With r²SCAN, we obtain for InGa₂Se₂ in R3m a volume per atom of 23.0 Å^3/atom.
Calculations on Ga₂NAs in P-4m2 (under +1.5% shear between [110] and [001]) with HSE06 yield a computed bandgap of 0.57 eV.
Experimentally, Ge (Fd-3m) has a thermal conductivity of 60 W/(m K) (bulk). With r²SCAN, we obtain for diamond-cubic germanium an average κ_L at 300 K of 61.33 W/m·K and an average lattice thermal conductivity of the isotopically pure crystal at 300 K of 69.55 W/m·K.
In experiments on RbAgC2 (P4/mmm), the highest zone-centre phonon is 1961 cm⁻¹ (powder, Raman). Calculations on RbAgC₂ in P4/mmm with r²SCAN (remark: without LO-TO splitting) yield a highest-frequency Γ mode without LO–TO splitting of 2013 cm^-1.
When CdIn2S4 (Fd-3m) is measured, the smallest direct gap is 2.47 eV (300 K, photovoltaic effect). Calculations on cadmium indium sulfide in I4/m with MGGAC yield a computed direct band gap of 2.515 eV.
Calculations on LaCo₂Al in R-3m (fixed LaPd₂Al cell) with HSE06 yield a total magnetic moment per atom of 0.96 μB/atom.
With WC, we obtain for Li3Tl in Fm-3m (-0.5% biaxial strain in the (111) plane) a mean density of states in a window of roughly ±0.2 eV centred on E_F of 0.388 states/eV per atom and an average electron speed at the Fermi level of 8.515 10⁵ m/s.
With HSE06, we obtain for RaAu₂Br₆ in Immm (fixed RaAu₂Cl₆ cell) a mean density of states in a window of roughly ±0.2 eV centred on E_F of 0.092 states/eV per atom.